According to GW (G0W0@r²SCAN), double perovskite Ba2NiMoO6 (Fm-3m) has a calculated least direct gap of 2.98 eV, a quasiparticle weight at valence top of 0.66 and a quasiparticle weight at conduction bottom of 0.75. At the r²SCAN+U shifted to the HSE06 gap level, CoAgPO4 (P-1, no. 2) shows an onset of direct absorption at 1 per μm of 4.37 eV, a calculated onset above band gap of 0.88 eV, an onset of direct absorption at 10 per μm of 5.54 eV, a direct absorption at 589 nm of 0.00 per μm and an efficiency of an ideal solar cell 0.5 μm thick by direct absorption of 0.1 %. According to DFT (r2SCAN), GaPd4Mg3 (I4/mmm, no. 139) has a resistivity times mean free path along worst axis of 9.99 ×10⁻¹⁶ Ω m². According to DFT (r2SCAN), Na2Nb4O19Se4 (P-1, no. 2) has an elastic constant (C44) of 28.4 GPa, an elastic constant (C55) of 32.7 GPa, an elastic constant (C66) of 35.7 GPa, an elastic constant (C14) of 4.1 GPa, an elastic constant (C15) of 1.9 GPa and an elastic constant (C16) of -10.9 GPa. At the DFT (r2SCAN) level, Ir4MgSc3 (R-3m, no. 166) shows a wavelength (dip in reflectance) of 400 nm and a reflectance (dip in reflectance) of 32 %. At the r²SCAN+rVV10 level, MgLaCsI6 (P312, no. 149) shows a mean Bader charge (Cs) of 0.84 e, a mean Bader charge (La) of 1.90 e, a mean Bader charge (Mg) of 1.68 e and a mean Bader charge (I) of -0.74 e. At the DFT (r2SCAN) level, SnRh6La12 (Im-3, no. 204) shows a field gradient Vzz (Sn) of 0.00 ×10²¹ V/m². At the DFT (r2SCAN) level, Ni16Mn3Cr3Si7 (R3m, no. 160) shows a plasma frequency of 1.64 eV, a rms Fermi velocity of 1.50 ×10⁵ m/s, a resistivity times mean free path of 31.2 ×10⁻¹⁶ Ω m², a lowest plasma frequency of 1.62 eV, a highest plasma frequency of 1.64 eV and a resistivity times mean free path along best axis of 30.8 ×10⁻¹⁶ Ω m². At the DFT (r2SCAN) level, CuPt5Mg4 (P4/mmm, no. 123) shows a states at Fermi level with spin-orbit coupling of 0.27 per eV per atom and a cohesive energy with spin-orbit coupling of 4.37 eV/atom. At the hybrid DFT (HSE06) level, copper(II) tetracyanonickelate (Cmcm, no. 63) shows a calculated least direct gap of 3.86 eV. When it is measured, the band gap is 2.7 eV (powder, diffuse reflectance edge). At the r²SCAN+rVV10 level, TaEuK5P4 (Cc, no. 9) shows a site moments (Eu) of 6.84 μB. According to DFT (r2SCAN), NpCu2Ge2 (I4/mmm) has an absorption of a small sphere in water (400 to 700 nm) of 15 μm²/μm³ and an absorption of a small sphere in water (700 to 1350 nm) of 5.2 μm²/μm³.